Relaxed structures from a DFT study of Rh on Zr's site in Pb2ZrTiO6 (R3m)

They can include metastable forms and reference structures, such as a clean host or a free molecule. Learned potentials proposed many of the starting structures, and made any amorphous part.

A periodic cell (O36Pb12RhTi6Zr5, charge -5), relaxed in r2SCAN with forces of up to 0.18 eV/Å left:
60
Lattice="5.7339 -6.621 -4.7477 -2.867 8.2762 -4.7477 5.7339 6.621 4.7477" pbc="T T T"
O 1.62 2.539 -7.604
O 4.259 2.965 -6.723
Ti 2.936 1.697 -6.303
O 4.277 5.684 -5.364
O 4.185 0.655 -5.286
O 7.056 5.625 -5.327
O 1.395 5.74 -5.284
O 5.686 -1.75 -5.16
O 2.578 3.156 -4.973
Pb 0.225 3.18 -4.881
Pb 5.81 3.38 -4.882
Pb 2.947 -1.536 -4.821
Zr 8.655 4.985 -3.985
Zr 5.783 0.005 -3.896
Zr 2.879 4.95 -3.93
Rh -0.569 8.921 -3.631
O 4.241 -0.887 -2.902
O 4.438 4.214 -2.853
O 8.429 6.686 -2.864
O 2.74 6.755 -2.921
O 7.208 -0.829 -2.773
O 5.637 1.738 -2.84
O 7.196 4.008 -2.838
O 1.322 4.156 -2.816
O 4.402 8.963 -2.756
O 1.735 9.206 -2.839
Pb 6.174 -3.378 -2.729
Pb 0.016 6.638 -2.561
Pb 8.71 1.791 -2.488
Pb 5.779 6.705 -2.446
Pb 2.963 1.593 -2.302
Ti 2.92 -1.76 -1.57
Ti 5.83 3.344 -1.556
Ti 8.586 -1.584 -1.531
Ti 0 3.359 -1.548
Ti 2.88 8.264 -1.506
O 3.16 -0.029 -0.681
O 10 2.449 -0.618
O 1.418 2.598 -0.643
O 4.374 2.652 -0.573
O 4.254 7.348 -0.561
O 1.361 7.516 -0.58
O 7.028 7.489 -0.608
O 8.575 -0.046 -0.483
O 7.166 2.428 -0.548
O 5.835 4.967 -0.543
O 2.884 9.876 -0.497
O 4.328 12.537 -0.494
Pb 2.88 4.512 -0.211
Pb 0.15 -0.036 -0.111
Pb 5.508 0.083 -0.055
Zr 8.624 1.65 0.869
Zr 5.712 6.579 0.88
O 8.577 3.421 1.847
O 2.86 3.53 1.831
O 5.671 8.395 1.824
O 7.304 5.864 1.887
O 4.301 10.718 1.926
Pb 5.22 3.096 1.995
O 4.224 5.77 1.957

A periodic cell (O36Pb12RhTi6Zr5, charge -5), relaxed in r2SCAN with forces of up to 0.18 eV/Å left:
60
Lattice="5.7339 -6.621 -4.7477 -2.867 8.2762 -4.7477 5.7339 6.621 4.7477" pbc="T T T"
O 3.526 2.823 -7.796
Ti 2.924 1.742 -6.33
O 4.271 0.647 -5.269
O 7.148 5.605 -5.334
O 1.397 5.708 -5.277
O 2.963 3.235 -5.175
O 4.341 5.755 -5.24
O 5.902 -1.82 -5.103
Pb 5.684 3.361 -5.053
Pb 2.799 -1.404 -4.883
Zr 5.776 -0.001 -3.923
Zr 2.866 5.023 -3.856
Zr 8.629 4.997 -3.895
O 4.263 -0.924 -2.865
O 5.764 1.73 -2.857
O 1.405 4.012 -2.876
O 8.699 6.762 -2.915
O 4.282 8.926 -2.932
O 2.709 6.735 -2.816
O 1.824 9.336 -2.787
Rh -0.224 9.371 -2.848
O 7.257 -0.704 -2.698
O 7.263 4.071 -2.704
O 4.382 4.198 -2.728
Pb 5.945 -3.174 -2.559
Pb -0.034 6.818 -2.573
Pb 8.398 1.6 -2.479
Pb 5.777 6.909 -2.533
O 6.936 8.953 -2.548
Pb 2.922 1.623 -2.353
Ti 2.931 -1.739 -1.569
Ti 5.749 3.408 -1.608
Ti 8.635 -1.644 -1.52
Ti -0.038 3.346 -1.537
Ti 2.879 8.278 -1.527
O 2.842 -0.084 -0.696
O 1.427 2.419 -0.739
O 7.141 2.305 -0.567
O 4.369 2.492 -0.63
O 7.248 7.281 -0.553
O 4.408 7.435 -0.643
O 4.313 12.405 -0.57
O 8.75 -0.051 -0.501
O 10.119 2.425 -0.499
O 1.488 7.541 -0.463
O 3.076 9.908 -0.485
O 5.829 4.856 -0.448
Pb 0.403 0.218 -0.324
Pb 5.498 0.374 -0.077
Pb 2.855 4.37 -0.135
Pb 5.749 9.912 -0.055
Zr 8.652 1.653 0.834
Zr 5.683 6.586 0.832
O 7.257 5.752 1.843
O 5.684 8.329 1.842
O 8.512 3.366 1.87
O 2.635 3.516 1.9
O 4.288 5.647 1.94
O 4.406 10.704 1.922
Pb 5.734 3.295 2.258

A periodic cell (O36Pb12RhTi6Zr5, charge -5), relaxed in r2SCAN with forces of up to 0.17 eV/Å left:
60
Lattice="5.7339 -6.621 -4.7477 -2.867 8.2762 -4.7477 5.7339 6.621 4.7477" pbc="T T T"
O 4.15 2.353 -7.562
Ti 2.88 1.657 -6.245
O 4.247 0.77 -5.281
O 3.031 3.299 -5.261
O 7.115 5.626 -5.28
O 1.356 5.652 -5.27
O 5.712 -1.751 -5.156
O 4.37 5.797 -5.182
Pb 5.72 3.346 -4.819
Zr 5.756 -0.051 -3.93
Zr 2.825 4.988 -3.918
Zr 8.644 5.01 -3.933
O 5.6 1.777 -2.937
O 7.205 3.941 -2.89
O 2.711 6.708 -2.878
Pb 6.261 -3.67 -2.818
O 1.549 -0.731 -2.757
O 1.419 3.985 -2.78
O 4.433 4.205 -2.811
O 8.472 6.658 -2.787
O 4.289 8.991 -2.772
O 7.275 9.189 -2.836
O 4.229 -0.787 -2.734
O 7.232 -0.77 -2.723
Pb 3.013 1.535 -2.705
Pb 0.094 7.213 -2.747
Pb 8.664 1.719 -2.55
Pb 5.797 6.596 -2.459
O 1.491 9.101 -2.464
Ti 2.869 -1.806 -1.567
Ti -0.002 3.383 -1.568
Ti 8.566 -1.669 -1.464
Ti 5.747 3.294 -1.545
Ti 2.884 8.244 -1.483
O 9.787 2.639 -0.664
O 6.205 5.077 -0.665
O 7.046 2.278 -0.586
O 4.28 7.135 -0.612
O 7.042 7.645 -0.592
O 4.296 12.286 -0.599
O 8.778 -0.008 -0.549
O 1.033 2.344 -0.445
O 1.478 7.415 -0.415
O 2.681 -0.334 -0.31
Pb 5.758 0.066 -0.312
O 3.116 9.724 -0.33
Pb 0.349 0.114 -0.169
Rh 3.616 1.517 -0.194
O 4.505 3.323 -0.163
Pb 8.686 4.867 -0.187
Pb 2.875 4.958 -0.05
Pb 5.664 9.921 -0.109
Zr 8.62 1.594 0.85
Zr 5.795 6.58 0.846
O 8.524 3.448 1.753
O 4.295 5.623 1.822
O 5.52 8.365 1.825
O 4.423 10.812 1.887
O 2.782 3.489 1.977
Pb 5.24 3.09 2.095

A periodic cell (O36Pb12RhTi6Zr5, charge +5), relaxed in HSE06 with forces of up to 0.15 eV/Å left:
60
Lattice="5.7339 -6.621 -4.7477 -2.867 8.2762 -4.7477 5.7339 6.621 4.7477" pbc="T T T"
O 4.361 2.135 -7.845
O 1.712 3.117 -7.674
Pb 2.942 4.86 -7.077
Ti 2.896 1.563 -6.223
O 3.153 3.378 -5.453
O 4.137 5.917 -5.399
O 4.173 0.651 -5.342
O 6.961 5.58 -5.277
O 1.244 5.566 -5.208
Pb 5.784 3.372 -5.023
Pb 2.916 -1.63 -4.82
Zr 5.831 -0.11 -3.897
Zr 8.589 4.992 -3.899
Zr 2.969 4.946 -3.825
O 7.89 -3.452 -3.008
O 1.296 9.392 -2.961
O 4.735 -1.625 -2.911
O 1.921 -0.261 -2.893
O 1.827 3.454 -2.905
O -1.186 4.302 -2.891
O 4.585 4.282 -2.868
O 8.276 6.792 -2.897
O 7.431 -0.636 -2.796
O 5.018 1.427 -2.795
O 7.207 3.901 -2.772
O 2.674 6.694 -2.795
O 4.267 9.009 -2.749
Pb 8.596 1.735 -2.563
Pb 0.105 6.75 -2.503
Pb 5.784 6.656 -2.514
Pb 2.925 1.633 -2.253
Ti -0.156 3.328 -1.581
Ti 5.797 3.461 -1.502
Ti 2.83 -1.789 -1.415
Ti 8.596 -1.482 -1.411
Ti 2.981 8.19 -1.374
O 0.312 4.921 -0.68
O 3.193 0.013 -0.594
O 1.365 2.071 -0.622
O 6.99 2.336 -0.558
O 3.995 2.651 -0.555
O 9.909 2.74 -0.608
O 7.095 7.677 -0.602
O 5.913 4.946 -0.476
O 1.367 7.61 -0.494
O 2.945 9.913 -0.499
O 4.183 12.66 -0.526
O 8.752 -0.034 -0.361
O 4.237 7.349 -0.439
Pb 5.617 0.072 -0.1
Pb 2.841 4.781 -0.069
Pb 5.808 9.85 -0.123
Rh 2.718 1.57 0.707
Zr 8.464 1.777 0.904
Zr 5.739 6.628 0.965
O 8.169 3.565 1.881
O 5.434 8.36 1.894
O 4.379 5.518 1.997
Pb 5.567 3.174 2.269
Pb 5.703 6.708 4.665

A periodic cell (O36Pb12RhTi6Zr5, charge +5, net moment 2 μB), relaxed in HSE06 with forces of up to 0.10 eV/Å left:
60
Lattice="5.7339 -6.621 -4.7477 -2.867 8.2762 -4.7477 5.7339 6.621 4.7477" pbc="T T T"
O 4.336 2.15 -7.807
O 1.699 3.113 -7.65
Pb 2.932 4.859 -7.07
Ti 2.914 1.57 -6.237
O 6.037 -1.719 -5.405
O 3.157 3.385 -5.443
O 4.127 5.926 -5.41
O 4.18 0.639 -5.347
O 6.961 5.594 -5.269
O 1.249 5.576 -5.202
Pb 0.102 3.226 -4.855
Pb 5.782 3.35 -4.94
Pb 2.907 -1.612 -4.844
Zr 5.832 -0.124 -3.914
Zr 8.582 4.974 -3.892
Zr 2.965 4.971 -3.823
O 7.867 -3.446 -3.059
O 1.247 9.381 -2.962
O 4.731 -1.622 -2.888
O 1.927 -0.272 -2.903
O 1.824 3.471 -2.922
O -1.205 4.278 -2.878
O 4.581 4.287 -2.863
O 8.294 6.768 -2.882
O 7.428 -0.628 -2.794
O 5.003 1.427 -2.813
O 7.186 3.881 -2.782
O 2.693 6.715 -2.797
O 4.25 9.02 -2.757
Pb 8.602 1.74 -2.557
Pb 0.069 6.745 -2.53
Pb 5.793 6.665 -2.506
Pb 2.912 1.641 -2.266
Ti -0.153 3.32 -1.567
Ti 5.773 3.451 -1.476
Ti 2.837 -1.794 -1.43
Ti 8.609 -1.47 -1.407
Ti 2.99 8.18 -1.373
O 1.383 2.076 -0.654
O 3.183 0.035 -0.595
O 6.988 2.323 -0.563
O 4.027 2.663 -0.564
O 9.919 2.712 -0.596
O 7.104 7.678 -0.611
O 5.922 4.944 -0.464
O 1.365 7.594 -0.501
O 2.92 9.909 -0.511
O 4.194 12.637 -0.534
O 8.718 -0.032 -0.355
O 4.251 7.346 -0.441
Pb 5.661 0.047 -0.171
Pb 2.836 4.804 -0.085
Rh 2.732 1.582 0.722
Zr 8.463 1.777 0.904
Zr 5.745 6.632 0.967
O 8.167 3.572 1.881
O 5.454 8.361 1.895
O 4.379 5.527 2.007
Pb 5.609 3.213 2.298
Pb 5.723 6.7 4.652

A periodic cell (O36Pb12RhTi6Zr5, charge +4, net moment 1 μB), relaxed in HSE06 with forces of up to 0.11 eV/Å left:
60
Lattice="5.7339 -6.621 -4.7477 -2.867 8.2762 -4.7477 5.7339 6.621 4.7477" pbc="T T T"
O 4.421 2.158 -7.84
O 1.718 2.951 -7.562
Ti 2.821 1.624 -6.102
O 7.034 5.54 -5.396
O 4.298 5.839 -5.409
O 5.89 -1.749 -5.29
O 4.2 0.693 -5.327
O 3.046 3.267 -5.261
O 1.398 5.634 -5.332
Pb 5.649 3.362 -4.869
Pb 3.04 -1.623 -4.774
Pb 5.584 -6.25 -4.488
Zr 8.538 5.016 -3.96
Zr 5.941 0.01 -3.844
Zr 2.807 4.949 -3.826
O 8.285 6.944 -3.068
O 1.418 9.288 -3.038
O 4.517 -1.207 -2.917
O 4.416 4.22 -2.876
O 2.724 6.736 -2.861
O 1.683 -0.699 -2.813
O 7.436 -0.736 -2.76
O 5.603 1.729 -2.829
O 1.429 3.864 -2.792
O 7.116 4.105 -2.795
O 4.237 9.019 -2.8
Pb 2.909 1.647 -2.499
Pb 8.728 1.868 -2.547
Pb 5.697 6.425 -2.473
Pb 0.064 6.817 -2.502
Pb 5.696 -3.142 -2.296
Ti -0.109 3.433 -1.577
Ti 2.737 -1.689 -1.466
Ti 5.76 3.275 -1.532
Ti 8.719 -1.5 -1.438
Ti 2.967 8.195 -1.436
O 3.168 0.001 -0.558
O 1.172 1.859 -0.589
O 4.109 2.62 -0.563
O 9.947 2.594 -0.555
O 5.71 4.954 -0.557
O 1.372 7.554 -0.597
O 7.047 2.401 -0.51
O 4.201 7.326 -0.498
O 7.112 7.543 -0.525
O 2.979 9.907 -0.501
O 9.179 -0.037 -0.388
O 4.263 12.62 -0.45
Pb 3.049 4.854 -0.154
Pb 5.555 0.029 -0.065
Pb 5.692 9.837 -0.056
Rh 2.759 1.573 0.649
Zr 8.478 1.785 0.92
Zr 5.772 6.518 0.943
O 2.358 3.078 1.549
O 5.446 8.3 1.821
O 8.374 3.449 1.944
O 4.288 5.423 1.882
O 4.357 10.805 1.932
Pb 5.559 3.052 2.178

A periodic cell (O36Pb12RhTi6Zr5, charge +3, net moment 2 μB), relaxed in HSE06 with forces of up to 0.17 eV/Å left:
60
Lattice="5.7339 -6.621 -4.7477 -2.867 8.2762 -4.7477 5.7339 6.621 4.7477" pbc="T T T"
Pb 2.91 1.851 -9.344
O 4.522 2.271 -7.816
O 1.67 2.619 -7.64
Ti 2.779 1.624 -6.13
O 7.087 5.647 -5.35
O 5.822 -1.726 -5.28
O 4.249 0.769 -5.346
O 2.967 3.303 -5.31
O 1.419 5.781 -5.303
O 4.296 5.873 -5.32
Pb 5.684 3.341 -4.805
Pb 2.96 -1.616 -4.737
Zr 5.817 0.022 -3.853
Zr 2.826 4.95 -3.858
Zr 8.574 5 -3.918
O 1.453 9.308 -3.071
O 4.299 -0.917 -2.894
O 5.657 1.776 -2.852
O 4.43 4.235 -2.877
O 2.76 6.766 -2.88
O 8.504 6.826 -2.946
O 7.325 -0.866 -2.846
O 1.583 -0.768 -2.802
O 1.389 3.952 -2.821
O 7.115 4.099 -2.802
O 4.212 9.039 -2.818
Pb 2.907 1.567 -2.471
Pb 8.682 1.822 -2.454
Pb 5.688 6.4 -2.484
Pb 5.763 -3.219 -2.425
Pb 0.003 6.749 -2.448
Ti 2.846 -1.719 -1.493
Ti 5.772 3.287 -1.489
Ti -0.084 3.378 -1.523
Ti 8.615 -1.52 -1.416
Ti 2.973 8.209 -1.436
O 3.116 0.071 -0.557
O 4.141 2.602 -0.579
O 9.968 2.568 -0.551
O 5.729 4.963 -0.559
O 1.376 7.547 -0.626
O 8.775 0 -0.484
O 1.317 2.091 -0.544
O 7.089 2.445 -0.508
O 4.216 7.348 -0.499
O 7.14 7.521 -0.493
O 2.931 9.922 -0.54
O 4.287 12.549 -0.506
Pb 5.666 -0.061 -0.069
Pb 2.951 4.909 -0.068
Pb 5.72 9.865 0.029
Rh 2.889 1.617 0.67
Zr 8.557 1.682 0.936
Zr 5.734 6.541 0.952
O 2.649 3.135 1.634
O 8.528 3.432 1.944
O 4.244 5.505 1.876
O 5.532 8.325 1.865
O 4.369 10.748 1.924
Pb 5.654 3.216 2.306

A periodic cell (O36Pb12RhTi6Zr5, charge +2, net moment 3 μB), relaxed in HSE06 with forces of up to 0.15 eV/Å left:
60
Lattice="5.7339 -6.621 -4.7477 -2.867 8.2762 -4.7477 5.7339 6.621 4.7477" pbc="T T T"
O 4.464 2.402 -7.851
Ti 2.741 1.599 -6.164
O 4.288 0.835 -5.352
O 5.763 -1.682 -5.312
O 2.925 3.312 -5.33
O 7.114 5.726 -5.313
O 1.451 5.827 -5.327
O 4.312 5.812 -5.336
Pb 5.686 3.334 -4.782
Pb 2.971 -1.638 -4.744
Zr 5.806 0.024 -3.853
Zr 2.831 4.966 -3.878
Zr 8.585 5.02 -3.876
O 1.403 9.225 -3.087
O 4.266 -0.875 -2.911
O 7.291 -0.922 -2.86
O 5.691 1.777 -2.852
O 1.342 4.042 -2.864
O 4.412 4.207 -2.888
O 2.812 6.77 -2.886
O 8.573 6.761 -2.852
O 7.341 9.134 -2.858
O 7.096 4.107 -2.807
O 4.172 9.085 -2.817
Pb 2.904 1.592 -2.455
Pb 5.695 6.374 -2.469
Pb 5.778 -3.277 -2.415
Pb 8.718 1.879 -2.437
Pb -0.019 6.754 -2.414
Pb 2.761 11.46 -2.405
Ti 2.842 -1.738 -1.512
Ti 0.009 3.348 -1.476
Ti 5.779 3.273 -1.473
Ti 8.593 -1.516 -1.426
Ti 2.976 8.206 -1.431
O 3.004 0.094 -0.593
O 1.424 2.362 -0.578
O 4.207 2.542 -0.584
O 5.698 4.965 -0.562
O 1.396 7.497 -0.625
O 2.858 9.911 -0.553
O 8.64 0 -0.482
O 7.118 2.483 -0.507
O 10.023 2.513 -0.53
O 4.243 7.391 -0.491
O 7.159 7.471 -0.48
O 4.331 12.451 -0.508
Pb 5.652 -0.031 -0.056
Pb 0.01 0.103 -0.028
Pb 2.919 4.892 -0.05
Pb 5.71 9.904 0.05
Rh 2.873 1.638 0.671
Zr 8.59 1.648 0.956
Zr 5.73 6.536 0.951
O 2.777 3.174 1.663
O 8.595 3.425 1.938
O 4.218 5.579 1.903
O 7.286 5.78 1.938
O 5.621 8.322 1.887
O 4.333 10.665 1.919

A periodic cell (O36Pb12RhTi6Zr5, charge +1, net moment 2 μB), relaxed in HSE06 with forces of up to 0.11 eV/Å left:
60
Lattice="5.7339 -6.621 -4.7477 -2.867 8.2762 -4.7477 5.7339 6.621 4.7477" pbc="T T T"
O 4.465 2.466 -7.848
Ti 2.718 1.587 -6.179
O 4.289 0.87 -5.375
O 5.7 -1.67 -5.312
O 2.916 3.299 -5.338
O 1.474 5.819 -5.35
O 4.336 5.773 -5.32
O 7.13 5.759 -5.313
Pb 5.63 3.342 -4.825
Pb 2.976 -1.672 -4.749
Zr 5.811 0.018 -3.878
Zr 2.795 4.944 -3.881
Zr 8.567 5.017 -3.898
O 1.445 9.169 -3.043
O 7.252 -0.94 -2.855
O 4.23 -0.795 -2.932
O 5.664 1.779 -2.871
O 1.292 4.069 -2.871
O 4.387 4.191 -2.885
O 2.85 6.734 -2.886
O 8.602 6.773 -2.88
O 7.338 9.129 -2.87
O 7.075 4.117 -2.823
O 4.192 9.067 -2.819
Pb 2.953 1.473 -2.485
Pb 8.757 1.858 -2.451
Pb 5.592 6.379 -2.475
Pb 2.546 11.389 -2.514
Pb 5.756 -3.297 -2.423
Pb -0.034 6.794 -2.45
Ti 2.809 -1.73 -1.49
Ti 0.041 3.337 -1.467
Ti 5.786 3.268 -1.509
Ti 8.574 -1.54 -1.423
Ti 2.947 8.224 -1.438
O 2.957 0.029 -0.603
O 4.233 2.472 -0.567
O 10.013 2.492 -0.551
O 5.67 4.947 -0.564
O 1.396 7.484 -0.624
O 2.842 9.906 -0.558
O 8.644 -0.019 -0.477
O 1.41 2.467 -0.532
O 7.128 2.489 -0.529
O 4.254 7.426 -0.508
O 7.156 7.451 -0.485
O 4.378 12.433 -0.464
Pb 5.616 -0.024 -0.038
Pb 11.432 0.081 -0.047
Pb 2.889 4.824 -0.006
Pb 5.648 9.901 0.037
Rh 2.873 1.636 0.671
Zr 8.57 1.653 0.948
Zr 5.722 6.527 0.94
O 2.965 3.228 1.727
O 8.658 3.43 1.9
O 4.198 5.647 1.909
O 7.27 5.767 1.927
O 5.629 8.315 1.89
O 4.287 10.636 1.885

A periodic cell (O36Pb12RhTi6Zr5, net moment 1 μB), relaxed in HSE06:
60
Lattice="5.7339 -6.621 -4.7477 -2.867 8.2762 -4.7477 5.7339 6.621 4.7477" pbc="T T T"
O 4.417 2.408 -7.777
Ti 2.75 1.601 -6.192
O 4.283 0.848 -5.353
O 1.482 5.821 -5.353
O 2.933 3.3 -5.329
O 4.352 5.742 -5.33
O 7.129 5.732 -5.335
O 5.666 -1.714 -5.248
Pb 2.998 -1.667 -4.768
Pb 5.624 3.372 -4.817
Zr 5.807 0.012 -3.896
Zr 2.778 4.948 -3.88
Zr 8.562 5.026 -3.896
O 1.447 9.098 -2.972
O 7.242 -0.95 -2.857
O 4.206 -0.766 -2.915
O 5.646 1.77 -2.87
O 1.295 4.058 -2.864
O 4.381 4.187 -2.889
O 2.89 6.726 -2.893
O 8.587 6.761 -2.865
O 7.323 9.135 -2.864
O 7.069 4.108 -2.845
O 4.201 9.084 -2.835
Pb 2.989 1.469 -2.482
Pb 8.751 1.869 -2.461
Pb 5.565 6.409 -2.472
Pb -0.047 6.976 -2.519
Pb 2.525 11.361 -2.533
Pb 5.811 -3.333 -2.431
Ti 2.819 -1.732 -1.5
Ti 0.048 3.337 -1.459
Ti 5.768 3.262 -1.499
Ti 2.914 8.243 -1.458
Ti 8.584 -1.552 -1.435
O 2.958 0.027 -0.579
O 4.29 2.477 -0.558
O 10.002 2.476 -0.569
O 5.675 4.957 -0.576
O 1.419 7.466 -0.6
O 2.863 9.907 -0.564
O 8.624 -0.042 -0.481
O 1.371 2.457 -0.519
O 7.147 2.496 -0.547
O 4.258 7.44 -0.537
O 7.175 7.467 -0.489
O 4.389 12.43 -0.465
Pb 5.603 0 -0.018
Pb 0.04 0.136 -0.011
Pb 2.883 4.83 0
Pb 5.63 9.893 0.036
Rh 2.865 1.637 0.667
Zr 8.581 1.657 0.928
Zr 5.732 6.534 0.929
O 2.927 3.218 1.733
O 8.661 3.443 1.889
O 4.191 5.636 1.879
O 7.261 5.769 1.937
O 5.617 8.316 1.878
O 4.273 10.623 1.881

A periodic cell (O36Pb12RhTi6Zr5, charge -1), relaxed in HSE06 with forces of up to 0.12 eV/Å left:
60
Lattice="5.7339 -6.621 -4.7477 -2.867 8.2762 -4.7477 5.7339 6.621 4.7477" pbc="T T T"
O 4.293 2.464 -7.693
Ti 2.809 1.632 -6.199
O 4.296 0.855 -5.335
O 2.887 3.297 -5.295
O 7.122 5.74 -5.313
O 1.431 5.82 -5.279
O 4.331 5.751 -5.315
O 5.685 -1.714 -5.237
Pb 5.737 3.362 -4.758
Pb 2.929 -1.66 -4.733
Pb -0.002 3.303 -4.707
Zr 5.778 0.001 -3.888
Zr 2.833 4.965 -3.872
Zr 8.625 5.03 -3.916
O 1.435 9.08 -2.952
O 7.244 -0.929 -2.859
O 4.195 -0.757 -2.883
O 5.713 1.772 -2.875
O 1.323 4.091 -2.858
O 7.11 4.103 -2.874
O 4.417 4.181 -2.861
O 2.895 6.745 -2.887
O 8.587 6.742 -2.87
O 4.18 9.109 -2.855
O 7.281 9.101 -2.855
Pb 6.061 -3.463 -2.494
Pb 2.852 1.408 -2.459
Pb -0.004 7.06 -2.538
Pb 2.495 11.359 -2.531
Pb 8.66 1.903 -2.438
Pb 5.709 6.443 -2.445
Ti 2.878 -1.741 -1.472
Ti 5.715 3.262 -1.488
Ti 0.037 3.354 -1.466
Ti 2.929 8.239 -1.46
Ti 8.591 -1.563 -1.436
O 2.864 -0.023 -0.57
O 7.176 2.499 -0.576
O 10.017 2.46 -0.581
O 5.734 4.974 -0.579
O 1.429 7.464 -0.596
O 2.817 9.903 -0.575
O 8.586 -0.048 -0.482
O 1.379 2.485 -0.524
O 4.347 2.502 -0.52
O 4.288 7.465 -0.542
O 7.197 7.458 -0.527
O 4.362 12.391 -0.509
Pb 5.643 0.029 0.008
Pb 0.093 0.125 0.012
Pb 2.857 4.813 0.035
Rh 2.863 1.65 0.657
Zr 8.603 1.67 0.924
Zr 5.712 6.561 0.92
O 2.862 3.298 1.808
O 8.638 3.449 1.868
O 4.206 5.674 1.9
O 7.275 5.807 1.893
O 5.739 8.337 1.866
O 4.306 10.61 1.874

A periodic cell (O36Pb12RhTi6Zr5, charge -2, net moment 1 μB), relaxed in HSE06 with forces of up to 0.12 eV/Å left:
60
Lattice="5.7339 -6.621 -4.7477 -2.867 8.2762 -4.7477 5.7339 6.621 4.7477" pbc="T T T"
O 4.338 2.445 -7.659
O 1.615 2.495 -7.59
Pb 3.253 4.753 -7.272
Ti 2.819 1.608 -6.207
O 4.351 0.865 -5.319
O 3.003 3.312 -5.322
O 7.155 5.735 -5.308
O 4.332 5.813 -5.281
O 5.738 -1.688 -5.245
O 1.38 5.794 -5.238
Pb 5.697 3.303 -4.741
Pb 2.872 8.331 -4.676
Zr 5.716 -0.03 -3.857
Zr 2.799 4.927 -3.906
Zr 8.588 5.028 -3.85
O 4.179 -0.872 -2.861
O 5.703 1.747 -2.867
O 1.381 4 -2.869
O 7.16 4.03 -2.864
O 4.434 4.14 -2.894
O 3.013 6.635 -2.854
O 4.306 9.012 -2.874
O 7.253 -0.838 -2.844
O 8.67 6.746 -2.831
O 1.641 8.882 -2.776
Pb 5.46 6.506 -2.49
Pb -0.024 7.042 -2.507
Pb 8.544 1.702 -2.408
Pb 2.739 1.632 -2.344
Ti 2.926 -1.685 -1.487
Ti 8.613 -1.659 -1.465
Ti 5.716 3.272 -1.481
Ti -0.064 3.402 -1.514
Ti 2.836 8.29 -1.448
O 1.247 2.421 -0.657
O 2.842 -0.051 -0.561
O 8.639 -0.013 -0.564
O 7.14 2.432 -0.56
O 9.945 2.544 -0.601
O 5.788 4.959 -0.592
O 4.357 7.408 -0.596
O 4.271 12.421 -0.596
O 4.338 2.543 -0.538
O 1.474 7.45 -0.492
O 7.255 7.497 -0.474
O 2.979 9.915 -0.534
Pb 0.234 0.131 -0.026
Pb 8.555 4.921 0.027
Pb 5.613 9.889 -0.014
Pb 2.817 4.837 0.063
Rh 2.944 1.674 0.738
Zr 8.674 1.627 0.896
Zr 5.69 6.591 0.861
O 5.636 8.343 1.823
O 4.394 10.726 1.832
O 2.737 3.413 1.898
O 8.52 3.403 1.865
O 4.24 5.642 1.87
O 7.217 5.755 1.876
Pb 5.759 3.337 2.345

A periodic cell (O36Pb12RhTi6Zr5, charge -3, net moment 2 μB), relaxed in HSE06 with forces of up to 0.12 eV/Å left:
60
Lattice="5.7339 -6.621 -4.7477 -2.867 8.2762 -4.7477 5.7339 6.621 4.7477" pbc="T T T"
O 3.024 0.118 -7.618
O 3.978 2.577 -7.489
Ti 2.879 1.711 -6.213
O 5.578 -1.612 -5.301
O 4.364 0.962 -5.299
O 4.353 5.711 -5.284
O 1.474 5.853 -5.309
O 7.225 5.939 -5.273
O 2.721 3.31 -5.24
Pb 0.003 3.317 -4.752
Pb 5.725 3.336 -4.717
Zr 5.721 -0.001 -3.853
Zr 8.62 5.023 -3.875
Zr 2.841 4.993 -3.843
O 7.156 -0.966 -2.852
O 4.146 -0.755 -2.874
O 5.879 1.778 -2.907
O 4.324 4.003 -2.891
O 1.257 4.244 -2.867
O 7.031 4.23 -2.915
O 4.134 9.204 -2.903
O 3.041 6.699 -2.834
O 7.103 8.948 -2.817
O 1.529 8.82 -2.744
Pb 5.911 -3.365 -2.419
Pb 8.656 1.621 -2.42
Pb 5.712 6.712 -2.398
Pb 0.006 6.894 -2.45
Pb 2.871 1.656 -2.203
Ti 2.86 -1.729 -1.509
Ti 8.616 -1.662 -1.463
Ti -0.033 3.406 -1.5
Ti 5.78 3.351 -1.505
Ti 2.82 8.282 -1.464
O 2.702 -0.142 -0.618
O 8.47 0.062 -0.582
O 4.499 2.43 -0.615
O 10.071 2.41 -0.581
O 7.253 2.641 -0.584
O 1.367 2.67 -0.614
O 5.628 4.994 -0.576
O 7.219 7.348 -0.558
O 4.399 7.575 -0.586
O 2.742 9.942 -0.56
O 4.347 12.26 -0.595
O 1.518 7.336 -0.511
Pb 8.581 4.978 0.004
Pb 5.591 0.106 0.063
Pb 0.177 0.158 0.052
Pb 2.869 4.846 0.08
Rh 2.865 1.681 0.827
Zr 8.602 1.654 0.86
Zr 5.743 6.639 0.874
O 8.742 3.422 1.824
O 7.164 5.609 1.846
O 4.301 10.614 1.85
O 4.146 5.949 1.893
O 5.84 8.394 1.85
O 3.042 3.58 2.005
Pb 5.561 3.222 2.305
